{"compound": "Cd3SiO4F2", "space_group": "Pnma", "method": "evGW0", "computed band gap [eV]": 4.9}
{"compound": "sulvanite Cu₃VS₄", "method": "r2SCANh", "computed band gap [eV]": 1.9, "lab value": "optical gap = 1.3 eV (at an unstated temperature, by infrared absorption)"}
{"compound": "U₄V₂O₁₃(SeO₄)₄", "space_group": "P-1, triclinic", "method": "HSE06 hybrid DFT", "computed band gap [eV]": 3.8}
{"compound": "Mg₄CdTe₅", "space_group": "I-4, tetragonal", "method": "an optimally tuned hybrid with spin-orbit coupling", "computed band gap [eV]": 3.4}
{"compound": "TaV13S26", "space_group": "P-3", "method": "r2SCAN meta-GGA", "computed band gap [eV]": 0.0}
{"compound": "GaAl₃Te₆", "space_group": "P1, triclinic", "method": "G0W0 with spin-orbit coupling", "computed band gap [eV]": 1.9}
{"compound": "Ba₆CaNi₂W₃O₁₈", "space_group": "P-3m1, trigonal", "method": "HSE06 hybrid DFT", "computed band gap [eV]": 4.4}
{"compound": "CaLuAlO₄", "space_group": "Pnma, orthorhombic", "method": "HSE06 hybrid DFT", "computed band gap [eV]": 5.6}
{"compound": "In₃₂As₂Te₁₅S₃₁", "space_group": "Cm, monoclinic", "system": "no spin", "method": "HSEsol", "computed band gap [eV]": 1.5}
{"compound": "Zn₂Ni₁₁O₁₃", "space_group": "Immm, orthorhombic", "method": "HSE06 hybrid DFT", "computed band gap [eV]": 4.2}
{"compound": "Rb₂GdScO₄", "space_group": "P-31m, trigonal", "method": "HSE06 hybrid DFT", "computed band gap [eV]": 5.0}
{"compound": "Sc7Al9O24", "space_group": "Cm", "method": "HSE06 hybrid DFT", "computed band gap [eV]": 6.4}